Calculated properties

Task: estimate the r²SCAN result for CdIr2O4 (space group Fd-3m).
Answer: calculated energy band gap 0.23 eV

Task: estimate the HSE06 result for Ca₃Ta₂Nb₄O₁₂ (space group Pmm2).
Answer: calculated energy band gap 2.07 eV

Task: estimate the r2SCAN+rVV10 result for LaMn₂ThTe₈ (space group P4mm).
Answer: calculated energy band gap 0.00 eV

Task: estimate the HSE06 result for CoSbSe (space group Pbca).
Answer: calculated energy band gap 1.10 eV

Task: estimate the HSE06 result for NaPTeO₅ (space group P1̄).
Answer: calculated energy band gap 5.01 eV
As measured, NaPTeO5 (P-1) has a band gap of 3.83 eV (powder, 298 K, UV-vis-NIR diffuse reflectance).

Task: estimate the r²SCAN result for BaMn₂OTe₂ (space group Imm2).
Answer: calculated energy band gap 2.06 eV

Task: estimate the HSE06 result for YTa7O19 (space group P-6c2).
Answer: calculated energy band gap 4.83 eV

Q: What does r²SCAN give for InGa3N4 (space group Pmn21)?
A: The calculated energy band gap is 1.54 eV.
Experiment gives In0.25Ga0.75N (alloy, wurtzite, P63mc) a band gap of 2.71 eV (film, spectroscopic ellipsometry).

Task: estimate the HSE06 result for AgRhS₂ (space group R3̄m).
Answer: calculated energy band gap 1.69 eV

Task: estimate the r²SCAN result for La2ZnO4 (space group Pnma).
Answer: calculated energy band gap 3.29 eV

Task: estimate the r²SCAN result for Gd2Mn2Ni5Cu3 (space group Cmc21).
Answer: calculated energy band gap 0.00 eV

Task: estimate the r2SCAN+rVV10 result for La3Pb (space group Pm-3m).
Answer: calculated energy band gap 0.00 eV

Q: What does HSE06 give for ordered In₀.₅Ga₀.₅S (space group Pnma)?
A: The calculated energy band gap is 2.53 eV.

Task: estimate the HSE06 result for ordered Ge₀.₇₅Si₀.₂₅O₂ (space group Cmmm).
Answer: calculated energy band gap 4.51 eV

Q: What does r²SCAN give for TaW₂B (space group Cmcm)?
A: The calculated energy band gap is 0.00 eV.

Q: What does HSE06 give for ordered LiCd₀.₅Zn₀.₅Ga₃As₄ (space group Pmm2)?
A: The calculated energy band gap is 0.90 eV.